DFT results

| crystal | symmetry | case | theory | remark | result | observed |
|---|---|---|---|---|---|---|
| TaW6Mo | P2/m | +2% biaxial strain in the (001) plane, other dimensions held | EAM (force field) | - | E(ε) − E(0) 25.32 meV atom⁻¹; mean in-plane normal stress in the tension-positive convention 12.02 GPa | - |
| TiGeSi2N4O2 | P1 | +1% uniaxial strain along [010] | PBEsol | - | calculated E_g^dir 2.693 eV | - |
| tetragonal O6 Pb1 Sr1 Ti1 Zr1 | P4mm | - | GW (G₀W₀@PBE) | - | calculated E_g^dir 4.048 eV | - |
| wurtzite BP | - | - | LDA | - | calculated E_g^dir 2.709 eV | BP (F-43m): smallest direct gap 4.25 eV (film, photo- and electroreflectance) |
| trigonal Cd4 Hg2 S3 Se3 | P-3m1 | - | MACE-MPA-0 (machine-learned potential) | without LO-TO splitting | ω_max(Γ) 215 cm^-1 | - |
| orthorhombic ordered Si0.5Ge0.5 | Ama2 | uniaxial [010] strain of -2% | PBEsol | - | lowest optical phonon frequency at Γ (imaginary shown as negative) 63.17 cm^-1 | - |
| Ge2CO6 | C2 | - | MACE-MPA-0 (machine-learned potential) | - | atomic volume 11.7 A^3/atom | - |
| tetragonal Mn1 O4 Sr2 | I4/mmm | (001) in-plane biaxial strain of +1.6% | CHGNet 0.3.0 (machine-learned potential) | - | atomic volume 13.7 A^3/atom | unstrained Mn1 O4 Sr2 (I4/mmm): volume 12.80 Å³/atom (diffraction) |
| tetragonal Ag2 Mg1 S4 Si1 | I-4 | - | PBE+D3(BJ) | - | hole effective mass m_h* harmonically averaged over directions 1.123 m_e | - |
| orthorhombic O6 Pb1 Sr2 Ti1 | Amm2 | external pressure of 9 GPa | PBE | - | atomic volume 13.3 A^3/atom | - |
| R8 Si | R-3 | -1% biaxial strain in the (0001) plane | PBE | - | atomic volume 18.0 A^3/atom | unstrained Si (Fd-3m): volume 20.02 Å³/atom (300 K, diffraction) |
| tetragonal Ru2 Ti1 W1 | P4/mmm | - | MACE-MPA-0 (machine-learned potential) | - | heat of formation -0.29 eV/atom | - |